Calculated properties

compound & space group & lab value & method & result \\
\hline
orthorhombic ScSbO$_{4}$ & Cmmm & - & DFT (r2SCAN) & electronic contribution to the dielectric constant from r2SCAN 4.13 \\
monoclinic BiMg$_{2}$O$_{4}$ & C2/m & - & DFT (r2SCAN) & formation enthalpy -2.0 eV per atom \\
hexagonal ordered TbTe$_{0.5}$S$_{0.5}$ & P6$_{3}$/mmc & - & DFT (r2SCAN) & atomic volume 25 Å3/atom \\
γ-Sr$_{2}$GeSe$_{4}$ & - & band gap 2.0 eV (optical) & DFT (r2SCAN) & calculated smallest valence-to-conduction band separation at the same k-point 2.18 eV \\